Computed values

- CaZnOS (space group P63mc): DFT (r2SCAN) calculated minimum direct band gap 3.39 eV [lab value: band gap 3.7 eV (experimental value quoted from Sambrook et al. 2007)]
- BaTiAs₂O₈ (space group C2/m): DFT (r2SCAN) calculated minimum direct band gap 3.06 eV
- TeSO4 (space group Ima2): DFT (r2SCAN) calculated minimum direct band gap 3.80 eV, calculated band-gap energy (incl. SOC) 3.32 eV
- SnBeAg₂S₄ (space group I4̄): DFT (r2SCAN) calculated minimum direct band gap 1.41 eV, calculated band-gap energy (incl. SOC) 1.40 eV
- Bi₈Na₂Se₁₃ (space group C2/m): r2SCAN+rVV10 calculated minimum direct band gap 1.24 eV, calculated band-gap energy (incl. SOC) 0.47 eV
- monoclinic LiYO2 (space group P21/c): DFT (r2SCAN) calculated minimum direct band gap 4.85 eV
- GaNa₂KO₃ (space group Pnma): DFT (r2SCAN) calculated minimum direct band gap 3.32 eV
- CeLi₈O₆ (space group R3̄): DFT (r2SCAN) calculated minimum direct band gap 2.84 eV
- Na3Sn2ClF6 (space group R-3c): DFT (r2SCAN) calculated minimum direct band gap 3.88 eV, calculated band-gap energy (incl. SOC) 3.64 eV [lab value: optical gap 3.88 eV (UV-vis-NIR diffuse reflectance edge)]
- MgP6N12H4 (space group Cmce): DFT (r2SCAN) calculated minimum direct band gap 4.78 eV
- La₂Te₄O₁₁ (space group C2/c): DFT (r2SCAN) calculated minimum direct band gap 4.05 eV, calculated band-gap energy (incl. SOC) 3.84 eV
- Tl₂SiS₃ (space group P1̄): r2SCAN+rVV10 calculated minimum direct band gap 2.39 eV, calculated band-gap energy (incl. SOC) 2.11 eV [lab value: band gap 2.6 eV]
- RhScCa₃O₆ (space group R3̄c): DFT (r2SCAN) calculated minimum direct band gap 2.81 eV
- MnTlF₄ (space group C2/c): r2SCAN+U calculated minimum direct band gap 2.06 eV, calculated band-gap energy (incl. SOC) 1.98 eV
- ZrCu₂Sr₂Se₅ (space group C2/m): DFT (r2SCAN) calculated minimum direct band gap 0.35 eV
- Sc₃RbF₁₀ (space group Pmma): DFT (r2SCAN) calculated minimum direct band gap 6.46 eV
- Sm2Ta2O7Cl2 (space group C2/m): DFT (r2SCAN) (remark: 4f levels left out) calculated minimum direct band gap 3.76 eV, calculated band-gap energy (incl. SOC) 3.65 eV, calculated Eg^dir (with SOC) 3.67 eV
- TiS₂ (space group P6₃mc): r2SCAN+rVV10 calculated minimum direct band gap 0.59 eV
- YbAsO4 (space group I41/amd): DFT (r2SCAN) calculated minimum direct band gap 0.95 eV, calculated band-gap energy (incl. SOC) 0.75 eV
- BaB₂S₆ (space group Cmce): DFT (r2SCAN) calculated minimum direct band gap 2.84 eV
- Rb₂Zn(H₂P₂O₇)₂·2H₂O (space group P1̄): DFT (r2SCAN) calculated minimum direct band gap 5.85 eV
- Sn₂P₂Se₆ (space group P2₁/c): r2SCAN+rVV10 calculated minimum direct band gap 1.50 eV, calculated band-gap energy (incl. SOC) 1.33 eV [lab value: band gap 1.73 eV (single crystal)]
- ZnCa₂Si₂O₇ (space group P4̄2₁m): DFT (r2SCAN) calculated minimum direct band gap 5.01 eV
- AuFrCl₃ (space group I4/mmm): r2SCAN+rVV10 calculated minimum direct band gap 0.69 eV, calculated band-gap energy (incl. SOC) 0.62 eV, calculated Eg^dir (with SOC) 0.65 eV